First-principles data

According to r2SCAN meta-GGA, W$_4$VB$_6$ (space group Cmmm) has a volume of 10 Å³ per atom.
At the DFT (PBEsol) level, ordered Mg$_{0.5}$Cd$_{0.5}$S (space group P3m1) shows a volume of 24 Å³ per atom.
At the MACE-MPA-0 (machine-learned potential) level, Bi$_2$GeO$_5$ (space group Cmc2$_1$) (-1.5% isotropic strain within the (001) plane) shows a volume of 15 Å³ per atom. Measurements on unstrained Bi2GeO5 (Cmc21) find a volume of 14.46 Å³/atom (diffraction).
According to PET-OMat-S (machine-learned potential), AgTlVF6 (space group F-43m) has a volume of 18 Å³ per atom.
According to optB88-vdW, TaAgCu (space group P4/nmm) (ε_[100] = -1%, uniaxial) has a volume of 16 Å³ per atom.
According to rev-vdW-DF2, TlInCl6 (space group C2) (-2.4% biaxial strain in the (001) plane) has a volume of 26 Å³ per atom.
At the GFN1-xTB (tight binding) level, NbW$_3$S$_4$Se$_4$ (space group Imm2) shows a volume of 18 Å³ per atom.
According to rVV10, C$_6$H$_{20}$Cl$_2$N$_2$O$_{10}$ (space group C2/c) has a volume of 8 Å³ per atom. Experimentally, it has a volume of 8.63 Å³/atom (150 K, diffraction).
At the HISS level, Ru2CoPt4Ag (space group P4/mmm) (remark: doubtful) shows a volume of 15 Å³ per atom.
According to r2SCAN meta-GGA, Ag$_2$CuPO$_4$ (space group P1) (ε_[001] = -0.8%, uniaxial) has a volume of 13 Å³ per atom.
According to r2SCAN+D3(BJ)-ATM, Ti$_3$Mo$_3$CN$_2$ (space group P31m) has a volume of 12 Å³ per atom.
According to PET-OMAD-S (machine-learned potential), Ti2NbCo8Al (space group Fmmm) (+1% biaxial strain in the (001) plane) has a volume of 12 Å³ per atom.
According to PET-MAD-S 1.6+D3(BJ) (machine-learned potential), silver aluminum telluride (AgAlTe$_2$) (space group I-42d) (-1.5% isotropic strain within the (100) plane) has a volume of 30 Å³ per atom. When unstrained AgAlTe2 (I-42d) is measured, the volume is 29.31 Å³/atom (diffraction).
According to MACE-MPA-0 (machine-learned potential), Ba$_6$Bi$_3$Se$_2$ (space group I4/mmm) has a volume of 48 Å³ per atom.
According to HSE12, Li$_7$Cu (space group Fmmm) has a volume of 18 Å³ per atom.
At the HISS level, Lu$_6$CN$_2$ (space group C2/m) shows a volume of 19 Å³ per atom.